DFT results

rev-vdW-DF2 gives h-BN (P63/mmc) (+2.4% uniaxial strain along [11-20]) a total energy per atom referenced to zero strain of 12.80 meV atom⁻¹ and a uniaxial stress (tension positive) of 18.87 GPa.
DFT (PBE) predicts that Hf3Nb3CN5 (P3m1) (on the lattice of Hf3Mo3CN5) has a mean density of states in a window of roughly ±0.4 eV centred on E$_{F}$ of 0.360 states/eV per atom.
DFT (r2SCAN) predicts that a 2D sheet of ZrSSe (remark: doubtful) has a valence band maximum below the vacuum level of 6.20 eV.
PET-OMAD-S (machine-learned potential) gives shcherbinaite (divanadium pentoxide) a compression modulus of 49 GPa. Measurements on it find a bulk modulus of 50 GPa.
MACE-MPA-0 (machine-learned potential) gives TaNbN2 (Pmm2) a compression modulus of 410 GPa.
GW (G0W0 from PBEsol) predicts that GeSiO4 (Cmmm) (+1% biaxial strain in the (001) plane) has a calculated energy band gap of 5.40 eV.
DFT (r2SCAN) predicts that Ti2GeSi3 (P2/c) (+2% biaxial strain in the (001) plane) has a longest Ti–X distance (X = first-shell neighbor) of 3.269 Å and a perpendicular strain ε$_{⊥}$ along the (001) normal of -0.678 %.
CHGNet 0.3.0 (machine-learned potential) predicts that rock-salt chromium(III) nitride (remark: not the ground state) has a polycrystalline shear modulus in the Voigt-Reuss-Hill approximation of 44.78 GPa, an E$_{VRH}$ of 123.0 GPa, an elastic stiffness c11 of 264.9 GPa, an elastic stiffness c12 of 111.4 GPa, an elastic stiffness c44 of 30.74 GPa and a VRH Poisson's ratio of 0.374. Measurements on CrN (Fm-3m) find a Young's modulus of 400 GPa (298 K). Measurements on CrN (Fm-3m) find a C11 of 540 GPa (film, X-ray diffraction strain analysis of a polycrystalline coating) and a Poisson's ratio of 0.22 (film).
hybrid DFT (HSE06) gives trigonal GdYbAl$_{2}$O$_{6}$ (P$\bar{3}$m1) (remark: 4f moments left out) a highest spin magnetic moment among all atomic sites of 6.835 μB.
rev-vdW-DF2 gives monoclinic TiPS$_{3}$ (C2/m) a mean density of states in a window of roughly ±0.2 eV centred on E$_{F}$ of 0.592 states/eV per atom.
DFT (PBEsol) gives Ti5C2N3 (R-3m) (-1% biaxial strain in the (0001) plane) a perpendicular strain ε$_{⊥}$ along the (0001) normal of 0.578 %.
PBE+U gives trigonal LiZnNiF$_{6}$ (P$\bar{3}$1c) a mean atomic volume of 10.9 A^3/atom.
PET-OMat-S (machine-learned potential) gives tetragonal LaAgCoGe$_{2}$ (I$\bar{4}$m2) (remark: without LO-TO splitting) a highest-frequency Γ mode without LO–TO splitting of 218 cm^-1.
optB88-vdW predicts that trigonal GeSc$_{4}$Te$_{7}$ (P$\bar{3}$m1) has a ΔE$_{f}$ of -1.08 eV atom⁻¹.
RPBE predicts that hexagonal niobium monophosphide (P6$_{3}$/mmc) (started as wurtzite) has a total-energy difference E − E_I41md of 418.1 meV atom⁻¹.
DFT (LDA) predicts that orthorhombic MnFeCoNi$_{9}$ (Amm2) has a mean density of states in a window of roughly ±0.4 eV centred on E$_{F}$ of 1.159 states/eV per atom, a spin polarization ratio near the Fermi energy of -42.68 % and a highest spin magnetic moment among all atomic sites of 3.009 μB.
DFT (PBEsol) predicts that tetragonal Ba$_{2}$VNbO$_{6}$ (P4/mmm) (+1.5% uniaxial strain along [001]) (remark: doubtful) has a highest spin magnetic moment among all atomic sites of 1.402 μB.
PBE0 predicts that Ba2TiSnO6 (Fm-3m) has a calculated E$_{g}$ (direct) of 5.359 eV.
DFT (r2SCAN) gives alpha-quartz silicon(IV) oxide a compression modulus of 38 GPa. In experiments on SiO2 (P3221), the bulk modulus is 36 GPa (quartz, 298 K).
PBE+U predicts that tetragonal Ba$_{3}$Mn$_{2}$O$_{5}$F$_{2}$ (I4/mmm) has a ΔE$_{f}$ of -2.94 eV atom⁻¹.
PBE+U predicts that Rb2CoC2O6 (Fdd2) has a highest spin magnetic moment among all atomic sites of 2.700 μB.
DFT (PBEsol) predicts that NiCuSn8 (C222) has a mean density of states in a window of roughly ±0.2 eV centred on E$_{F}$ of 0.389 states/eV per atom.
DFT (PBEsol) predicts that monoclinic magnesium metaniobate (P2$_{1}$/c) has an electron effective mass m* of 2.66 m_0.
DFT (PBE) predicts that HfZrNiSi4 (Cmcm) has a ΔE$_{f}$ of -0.64 eV atom⁻¹.
DFT (PBE) gives trigonal In$_{3}$P$_{2}$As (P3m1) (P3m1 order with 33% unlike pairs) a calculated energy band gap of 0.40 eV.
DFT (PBE) gives orthorhombic ordered Sn$_{0.5}$Ge$_{0.25}$Si$_{0.25}$ (Pmm2) (+1% uniaxial strain along [001], other dimensions held) (remark: doubtful) a mean density of states in a window of roughly ±0.2 eV centred on E$_{F}$ of 0.085 states/eV per atom.
MACE-MPA-0 (machine-learned potential) predicts that tetragonal ZrSnS$_{4}$ (I$\bar{4}$) (remark: doubtful: it relaxed to a cell whose proportions differ from the given one's by over 8%) has a polycrystalline shear modulus in the Voigt-Reuss-Hill approximation of 3.07 GPa, an E$_{VRH}$ of 7.73 GPa, an elastic stiffness c11 of 10.84 GPa, an elastic stiffness c12 of -2.10 GPa, an elastic stiffness c13 of 6.86 GPa and an elastic stiffness c33 of 18.05 GPa.
DFT (PBEsol) gives trigonal Cs$_{2}$PtC$_{2}$ (P$\bar{3}$m1) (+1.5% uniaxial strain along [0001]) a lattice parameter along the a axis of 5.583 Å, a unit-cell edge length c of 5.276 Å, a ρ of 5.654 g cm⁻³, an average distance from each atom to its closest neighbor of 2.222 Å, a minimum distance from Cs to its nearest neighbors of 3.276 Å and a longest Cs–X distance (X = first-shell neighbor) of 3.723 Å. Measurements on unstrained Cs2PtC2 (P-3m1) find a = 5.63, c = 5.229 Å (diffraction).
DFT (PBE) gives a 2D sheet of TeMoO$_{6}$ (on the lattice of WMoO6) a work function φ of 8.03 eV.
SevenNet-l3i5+D3(BJ) (machine-learned potential) predicts that berndtite (stannic sulfide) (P$\bar{3}$m1) (-3% uniaxial strain along [11-20]) has a mean atomic volume of 22.3 A^3/atom.
DFT (LDA) predicts that Mn2AsBr (P3m1, no. 156) (external pressure of 1 GPa) has a density of states at the Fermi level of 0.625 states/eV per atom, a mean Fermi velocity ⟨v$_{F}$⟩ of 1.739 10⁵ m/s and a highest spin magnetic moment among all atomic sites of 3.540 μB.
DFT (r2SCAN) gives δ′-NbN (P63/mmc) (started as P63/mmc) an elastic stiffness c13 of 162.8 GPa, an elastic stiffness c33 of 670.6 GPa, an elastic stiffness c44 of 210.9 GPa, a VRH Poisson's ratio of 0.233, a longitudinal sound speed in the polycrystalline material of 8.647 km s⁻¹ and a transverse acoustic velocity v$_{T}$ in polycrystalline form of 5.102 km s⁻¹. In the lab, NbN (hexagonal epsilon-NbN, P63/mmc) shows a Poisson's ratio of 0.272 (ceramic, 300 K, ultrasonic interferometry), a longitudinal speed of sound of 8.77 km/s (ceramic, 300 K, ultrasonic interferometry) and a transverse speed of sound of 4.91 km/s (ceramic, 300 K, ultrasonic interferometry).